When calcium magnesium oxide (No. 123) is calculated with PBEsol, the cell volume per atom is 12 Å^3/atom.
We ran PBEsol on hexagonal close-packed osmium (at p = 1.5 GPa) and found that its cell volume per atom is 14 Å^3/atom. As measured, Os (P63/mmc) at ambient pressure has a volume of 13.98 Å³/atom (diffraction).
When AlSrGeH (No. 156) (biaxially strained by -1% in the (0001) plane) is calculated with PBE, the cell volume per atom is 20 Å^3/atom.
We ran PBEsol on LaAgAl2 (P4/nmm) and found that its cell volume per atom is 21 Å^3/atom.